wulfenite (PbMoO4) (space group I41/a)
functional: r2SCANh
calculated band gap: 3.72 eV

Cs₂RbAu₃ (space group Immm)
functional: HSE06
calculated band gap: 1.39 eV

PbBiVO5 (space group P-1)
functional: HSE06
calculated band gap: 4.00 eV

PdSi₂ (space group Fm-3m)
functional: r²SCAN
calculated band gap: 0.00 eV

BaPbI₂Cl₂ (space group P-4m2)
functional: HSE06+D3
calculated band gap: 2.54 eV

Au2IBr (space group R3)
functional: HSE06
calculated band gap: 2.16 eV

Cs₃AuF₆ (space group I4/m)
functional: HSE06
calculated band gap: 3.27 eV

Ni₅PdSbTe₂ (space group I4mm)
functional: r²SCAN
calculated band gap: 0.00 eV

Si4BiAs5 (space group Cm)
functional: HSE06
calculated band gap: 1.37 eV

SrSnN2 (space group R-3m)
functional: DD-r2SCANH with spin-orbit coupling
calculated band gap: 2.48 eV

Ag₂Te₂S₅ (space group P1), no spin
functional: PBE
calculated band gap: 1.14 eV

wolframite InTaO4 (space group P2/c)
functional: HSE06
calculated band gap: 5.32 eV

Sb₃AsO₆ (space group P-1)
functional: r²SCAN
calculated band gap: 3.60 eV

SrHfS₄ (space group P4₂/mmc)
functional: r2SCAN+rVV10
calculated band gap: 0.36 eV

SrCoF₅ (space group C2/c)
functional: PBE+U
calculated band gap: 2.11 eV

TlAuSe₃ (space group C2/c)
functional: HSE06
calculated band gap: 1.45 eV

AgCuS (space group Cmcm)
functional: PBE
calculated band gap: 0.21 eV
measured: AgCuS (room-temperature orthorhombic (beta), Cmc21): band gap 0.9 eV (optical diffuse reflectance)

Mn₃CrO₆ (space group P1)
functional: r2SCAN+U
calculated band gap: 0.00 eV

K₂PdBr₄ (space group P4/mmm)
functional: r2SCAN+rVV10
calculated band gap: 1.34 eV
measured: optical gap 1.82 eV (single crystal, 8 K, optical absorption)

monoclinic Gd₂O₃ (space group C2/m)
functional: r²SCAN
calculated band gap: 4.08 eV
measured: optical gap 5.1 eV (roughly, at an unstated temperature, by electron energy-loss spectroscopy, on a thinned polycrystal)

Rb₂Pt (space group Fm-3m)
functional: HSE06
calculated band gap: 2.36 eV

KTlCl₂ (space group R-3m)
functional: HSE06
calculated band gap: 4.67 eV

VBrCl (space group Pc)
functional: r2SCAN+rVV10
calculated band gap: 1.98 eV

NdAgSe2 (space group P-421m)
functional: HSE06
remark: 4f levels left out
calculated band gap: 1.79 eV